DFT results

Within r2SCAN, BaTbCuO2(BO3) (P4bm) is found to have a V/N of 12.2 Å^3/atom.
SrNiF6 (R-3m, rhombohedral) was studied in r2SCAN, where its V/N equals 12.1 Å^3/atom. Measurements on it find a volume of 12.02 Å³/atom (diffraction).
Within HSEsol, TlCuZrTe3 (Cmcm) is found to have a V/N of 27.3 Å^3/atom.
LaYNb2O8 (C2, monoclinic) was studied in r2SCAN, where its V/N equals 13.1 Å^3/atom.
Within r2SCAN, V4NiP (P4/mcc, tetragonal) is found to have a V/N of 12.5 Å^3/atom.
CsPbBiF6 (P-1) (no spin) was studied in r2SCAN, where its V/N equals 19.2 Å^3/atom.
AlB2-type ScZn2 was studied in PBE, where its V/N equals 17.5 Å^3/atom.
NbS2Cl2 (C2/m) was studied in r2SCAN+D4, where its V/N equals 22.0 Å^3/atom. Measurements on it find a volume of 21.75 Å³/atom (diffraction).
Within HSE06+D3, ZrSnSe2S (Pnma, orthorhombic) is found to have a V/N of 24.7 Å^3/atom.
Within r2SCAN, K3W2Cl9 (R32) is found to have a V/N of 31.7 Å^3/atom. In the lab, K3W2Cl9 (P63/m) shows a volume of 25.86 Å³/atom (diffraction).
Within r2SCAN+rVV10, Cs2Ag2La2BrCl9 (C2) is found to have a V/N of 28.2 Å^3/atom.
La2TiO4 (I4/mmm, tetragonal) was studied in r2SCAN, where its V/N equals 13.9 Å^3/atom.